Crystal; Symmetry; Case; observed; Method; Remark; Result
Ga4PAs3; #156; -; Ga4PAs3 (alloy, F-43m): band gap 1.72 eV (film, photoluminescence); DFT-HSE06; -; "calculated largest gap near EF 1.357 eV; calculated E_LUMO − E_HOMO 1.357 eV"
Zr3CN; R3m; Hf substituting for Zr (next to 3 N), 1 in 21; -; r2SCAN+D3(BJ); -; substitutional energy -0.01 eV
Ta5Nb4Ru; #123; -; -; DFT-r2SCAN; -; volume 17.5 Å^3/atom
La2MnZnN; #123; -; -; DFT-r2SCAN; -; "density of states within about 0.4 eV of the Fermi energy 0.565 states/eV per atom; largest atomic spin magnetic moment 3.135 μ_B"
Be2Si2As3P; #5; -; -; DFT-r2SCAN; -; calculated band gap 1.26 eV
Hf3ZrSe6; #148; -; -; PET-MAD-S 1.6 (machine-learned potential); -; bulk modulus B 70 GPa
Al4PAs3; #6; neutral vacancy on the P sublattice, 32-atom supercell, referenced to the pure elements; -; DFT-HSE06; -; energy of formation 4.70 eV
CaCoGa6; #123; -; -; OFR2; -; density of states within about 0.4 eV of the Fermi energy 0.431 states/eV per atom
Hf3MnIr2(110) slab; #123; 6.9 Å thick; -; DFT-r2SCAN; -; E_vac − EF 4.16 eV
MgCd2SSe2; Imm2; As substituting for Se, 1 in 10; -; DFT-HSE06; -; "unit-cell edge length a 4.160 Å; b-axis lattice constant 12.78 Å; unit cell dimension c 6.055 Å; mean dopant-site bond length (CN = 4) 2.639 Å; volumetric strain based on volume per atom 0.111 %"
Mo2C; #162; -; -; DFT-HSE06; -; density of states within about 0.4 eV of the Fermi energy 0.498 states/eV per atom
GdPt2Ge2(100) slab; #129; 8.5 Å thick; -; DFT-PBEsol; -; E_vac − EF 4.26 eV
Pu2Ni2Sn; #127; -; -; DFT-r2SCAN; not the ground state; volume 20.1 Å^3/atom
AgInTe2; #115; neutral vacancy on the Te sublattice, 32-atom supercell, referenced to the pure elements; -; DFT (LDA); -; energy of formation 2.18 eV
Y2C3N6; #167; -; -; DFT-HSE06; -; "calculated largest gap near EF 5.249 eV; calculated E_LUMO − E_HOMO 5.249 eV"
β-Sr2GeN2(110) slab; -; 9.7 Å thick; -; rev-vdW-DF2; -; calculated lowest direct bandgap 0.560 eV
D019 MoCo3; #194; Ge-for-Co substitution, substitution level 1/18; -; DFT (LDA); doubtful: it includes the strain energy of another functional's geometry; substitutional energy 0.13 eV
Sc3Ru2Au(101) slab; #123; 12.3 Å thick; -; DFT-r2SCAN; -; "average nearest-neighbor distance 2.680 Å; vertical distance between the film's topmost and bottommost nuclei 10.91 Å; smallest interatomic separation 2.515 Å"
Hg2ZnSe3(11-20) slab; #156; 10.5 Å thick; -; PBEsol+D3(BJ); -; E_vac − E_CBM 4.73 eV
Ca2RhAl3; #194; neutral Al antisite on the Rh site, supercell of 36 atoms; -; DFT-PBEsol; -; density of states within about 0.4 eV of the Fermi energy 0.469 states/eV per atom
Zr2TaWC4; #10; -; -; r2SCAN+SOC; -; density of states within about 0.4 eV of the Fermi energy 0.291 states/eV per atom
YLuLa6O2; #51; -; -; DFT-HSE06; -; calculated band gap 0.00 eV
rock-salt InP; -; Al-for-In substitution, substitution level 1/16; -; DFT-HSE06; -; substitutional energy -0.51 eV
Ni2Co4PdPt; #6; -; -; DFT-HSE06; -; calculated band gap 0.00 eV
Hf3TiS3Se5; #6; 2D form, 1-layer; -; HSE06+D3(BJ); -; E_vac − E_VBM 6.14 eV
Mo3IrPt2(100) slab; #10; 14.6 Å thick; -; DFT (LDA); -; E_vac − EF 5.16 eV
Nb6Cu7(10-11) slab; #166; 8.4 Å thick; -; HISS; -; density of states within about 0.2 eV of the Fermi energy 0.567 states/eV per atom
Sc4RhPd2Au; R-3m; (10-10) surface, 5.3 Å film; -; PET-OMAD-S (machine-learned potential); -; surface energy γ 1.40 J/m²
In3GaSe4; #160; neutral vacancy on the Ga sublattice, supercell of 32 atoms; -; PBEsol+D3; doubtful; total spin moment per cell 0.953 μ_B
CaY2Ag6(10-10) slab; #191; 7.0 Å thick; -; r2SCAN+SOC; -; density of states within about 0.2 eV of the Fermi energy 0.515 states/eV per atom
AlPS4; C2/m; neutral P interstitial, 48-atom cell; -; HISS; -; "calculated largest gap near EF 1.877 eV; calculated E_LUMO − E_HOMO 1.877 eV; total spin moment per cell 1 μ_B"
WCrB2(110) slab; #109; 5.3 Å thick; -; PET-OMat-S (machine-learned potential); -; surface energy γ 2.74 J/m²